Task: estimate the PET-OMat-S+D3(BJ) (machine-learned potential) result for InAl2Sb3 (space group I-4m2, tetragonal).
Answer: volume per atom 30.9 Å^3/atom

In experiments on unstrained HfO2 (P21/c), the volume is 11.53 Å³/atom (diffraction).
Task: estimate the MACE-MPA-0 (machine-learned potential) result for monoclinic HfO2 (space group P21/c, monoclinic) (biaxial ε∥ = -1%, (100) plane).
Answer: volume per atom 11.6 Å^3/atom

Task: estimate the GGA-PBE result for LuScTa2O8 (space group P2) (-1.6% biaxial strain in the (001) plane).
Answer: volume per atom 12.1 Å^3/atom

Task: estimate the GGA-PBEsol result for Cd2SSe (space group Cm, monoclinic).
Answer: volume per atom 26.5 Å^3/atom

Q: What does PBE+D3(BJ) give for B2SbAs (space group P-4m2, tetragonal)?
A: The volume per atom is 15.8 Å^3/atom.

Q: What does GFN1-xTB (tight binding) give for Al3PAs2 (space group P3m1)?
A: The volume per atom is 21.5 Å^3/atom.

Experimentally, unstrained Si (Fd-3m) has a volume of 20.02 Å³/atom (298 K, diffraction).
Task: estimate the GGA-PBE result for Si-II (+1.5% axial strain in the [110] direction).
Answer: volume per atom 15.3 Å^3/atom

Q: What does CHGNet 0.3.0+D3(BJ) (machine-learned potential) give for 4H-SnS2 (space group P63mc)?
A: The volume per atom is 22.5 Å^3/atom.

Q: What does vdW-DF give for Sn3GeS4Se4 (space group P-3m1)?
A: The volume per atom is 26.9 Å^3/atom.

Q: What does GGA-PBEsol give for HfSiC2 (space group P63mc, hexagonal) (biaxial ε∥ = +1.5%, (10-10) plane)?
A: The volume per atom is 13.2 Å^3/atom.

Task: estimate the PET-OMAD-S (machine-learned potential) result for Nb6WC2As5 (space group P3m1, trigonal).
Answer: volume per atom 15.1 Å^3/atom

Task: estimate the SevenNet-0 (machine-learned potential) result for InAgO (space group P4/mmm, tetragonal) (remark: doubtful: it relaxed to a cell whose proportions differ from the given one's by over 8%).
Answer: volume per atom 17.3 Å^3/atom

Experimentally, unstrained Li2SiO3 (Cmc21) has a volume of 9.84 Å³/atom (diffraction).
Task: estimate the rigid-ion Morse (force field) result for Li2SiO3 (space group Cmc21, orthorhombic) (biaxial ε∥ = -0.8%, (100) plane).
Answer: volume per atom 9.9 Å^3/atom

Q: What does MACE-MPA-0 (machine-learned potential) give for HfVO4 (space group I-4m2, tetragonal)?
A: The volume per atom is 12.8 Å^3/atom.

Measurements on unstrained Ba2CoMoO6 (Fm-3m) find a volume of 13.22 Å³/atom (diffraction).
Q: What does SevenNet-l3i5 (machine-learned potential) give for double perovskite Ba2CoMoO6 (biaxial ε∥ = +1%, (001) plane)?
A: The volume per atom is 13.9 Å^3/atom.

Task: estimate the GGA-PBEsol result for FePt2Ni (space group Pmmm) (-1.2% uniaxial strain along [001]).
Answer: volume per atom 13.0 Å^3/atom

Q: What does GGA-PBE give for ZrWN2 (space group P-6m2)?
A: The volume per atom is 11.0 Å^3/atom.

Measurements on ZrSi (Cmcm) find a volume of 17.49 Å³/atom (diffraction).
Q: What does LAK give for ZrSi (space group Cmmm)?
A: The volume per atom is 18.7 Å^3/atom.

Task: estimate the r2SCAN meta-GGA result for WMo (space group Ama2, orthorhombic) (biaxial ε∥ = -0.8%, (010) plane).
Answer: volume per atom 15.9 Å^3/atom

Task: estimate the rSCAN result for B2 CoSi.
Answer: volume per atom 10.7 Å^3/atom

Measurements on unstrained EuO (Fm-3m) find a volume of 17.01 Å³/atom (diffraction).
Task: estimate the LAK result for rocksalt EuO (+1% axial strain in the [111] direction).
Answer: volume per atom 16.9 Å^3/atom

Q: What does MACE-MPA-0 (machine-learned potential) give for KSrSnBiO6 (space group F-43m)?
A: The volume per atom is 14.7 Å^3/atom.

Task: estimate the GGA-PBEsol result for SnSi7 (space group R3m, rhombohedral).
Answer: volume per atom 21.6 Å^3/atom

Q: What does PBE+D3(BJ) give for Mo3VS4Se4 (space group P3m1, trigonal) (biaxial ε∥ = +1%, (0001) plane)?
A: The volume per atom is 18.6 Å^3/atom.

Task: estimate the MACE-MPA-0 (machine-learned potential) result for NaTiNBr (space group R3m, rhombohedral) (biaxial ε∥ = -1.5%, (0001) plane).
Answer: volume per atom 16.3 Å^3/atom

Task: estimate the MACE-MPA-0 (machine-learned potential) result for InGaN2 (space group Pmn21, orthorhombic).
Answer: volume per atom 13.7 Å^3/atom

Task: estimate the WC result for RuSi2 (space group Fm-3m, cubic).
Answer: volume per atom 15.2 Å^3/atom

Q: What does r2SCAN meta-GGA give for Cd4N6ICl (space group C2, monoclinic)?
A: The volume per atom is 14.7 Å^3/atom.

Q: What does MACE-MPA-0 (machine-learned potential) give for Zr3Ti4N7 (space group R3m, rhombohedral) (+3% axial strain in the [0001] direction)?
A: The volume per atom is 10.8 Å^3/atom.

Q: What does rigid-ion Morse (force field) give for TiZr2O6 (space group Immm, orthorhombic) (P = 1.5 GPa)?
A: The volume per atom is 10.6 Å^3/atom.

As measured, CuInO2 (R-3m) at ambient pressure has a volume of 13.60 Å³/atom (diffraction).
Q: What does GGA-PBE give for CuInO2 (space group P4mm, tetragonal) (P = 2 GPa)?
A: The volume per atom is 12.5 Å^3/atom.

Q: What does AM05 give for Ta3NbC4 (space group Fmmm)?
A: The volume per atom is 11.0 Å^3/atom.